| Formula | Space group | Functional | Volume [Å³ per atom] | expt. |
|---|---|---|---|---|
| LuRe2 | P63/mmc | PET-OMat-S (machine-learned potential) | 18.2 | - |
| tetragonal AgTeCl₂F₄ | I4/mmm | DFT (PBEsol) | 22.8 | - |
| monoclinic Ba₂Cu₄Zn₅ | C2/m | r2SCAN meta-GGA | 20.2 | - |
| tetragonal SmCuSb₂ | P4/nmm | MACE-MPA-0 (machine-learned potential) | 23.8 | - |
| monoclinic Pd₂Ga₃ | C2/m | r2SCAN meta-GGA | 16.2 | - |
| cubic calcium fluorotitanate | Fm3̄m | DFT-LDA | 16.7 | CaTiF6 (R-3m): volume 16.99 Å³/atom (diffraction) |
| orthorhombic CrCo₃Rh₅ | Imm2 | MACE-MPA-0 (machine-learned potential) | 13.0 | - |
| rhombohedral KIrS₂ | R3̄m | DFT (PBEsol) | 19.5 | - |
| TlCl | Fm-3m | HSE06 hybrid DFT | 34.5 | TlCl (Pm-3m): volume 29.68 Å³/atom (diffraction) |
| hexagonal cesium magnesium triiodide | P6₃/mmc | HSE06 hybrid DFT | 42.7 | - |
| triclinic MnAs₂F₁₂ | P1̄ | rVV10 | 12.9 | - |
| cubic elemental tin | Pa3̄ | PET-OMat-S (machine-learned potential) | 28.4 | Sn (I41/amd): volume 27.06 Å³/atom (298 K, diffraction) |